Calculated properties

A (11-21)-oriented surface of trigonal WAlSi (P3_212, no. 153) was studied in DFT-LDA, where its γ_surf equals 2.31 J/m^2.

Within r2SCAN+rVV10, Sr4GaSb (Pnma) is found to have an atomic volume of 36.2 Å3/atom.

orthorhombic CoRu5Al6 (Cmmm, no. 65) was studied in r²SCAN, where its E_form of the lowest-energy stoichiometric antisite pair equals 0.02 eV.

Within r²SCAN, rhombohedral Y3O (R-3c, no. 167) is found to have a site magnetic moment (max.) of 0.15 μB, a μ0M of 0.00 T, a spin polarization ratio at the Fermi energy (absolute value) of 0.00 % and a ferromagnetic stabilization energy relative to the lowest competing magnetic order of -7 meV per magnetic atom.

famatinite Cu3SbS4 (I-42m, no. 121) was studied in r2SCAN0, where its atomic volume equals 19.4 Å3/atom. In experiments on it, the volume is 19.49 Å³/atom (diffraction).

Within r2SCAN+rVV10, orthorhombic Sr5GeSb2 (Pnma, no. 62) is found to have a G of 21 GPa and a modulus of elasticity of 52 GPa.

Within HSE, orthorhombic In3VO7 (Cmcm, no. 63) is found to have a theoretical minimum direct energy gap of 2.80 eV.

Within r²SCAN, orthorhombic Ga2GeO5 (Pnma, no. 62) is found to have a magnetization M of 0.00 Bohr magnetons per atom.

A (0001)-oriented surface of hexagonal NaBeSb (P6_3/mmc, no. 194) was studied in r²SCAN, where its γ_surf equals 0.45 J/m^2.

Nd2O2S (P-3m1) was studied in r²SCAN, where its mass density equals 6.27 g/cm^3 and its decomposition energy (negative if stable) equals -128 meV per atom. When it is measured, the density is 6.22 g/cm³.

Within r2SCAN+rVV10, a (110)-oriented surface of cubic Sc2IrAg (Fm-3m, no. 225) is found to have an electron work function of 3.88 eV.

A (110)-oriented surface of cubic YCu3O4 (Pm-3n, no. 223) was studied in r²SCAN, where its ΔE_H2O* (r2SCAN) equals -0.83 eV, its ΔE_NH3* (r2SCAN) equals -1.31 eV and its H2O adsorption energy minus NH3 adsorption energy with the r2SCAN meta-GGA functional equals 0.486 eV.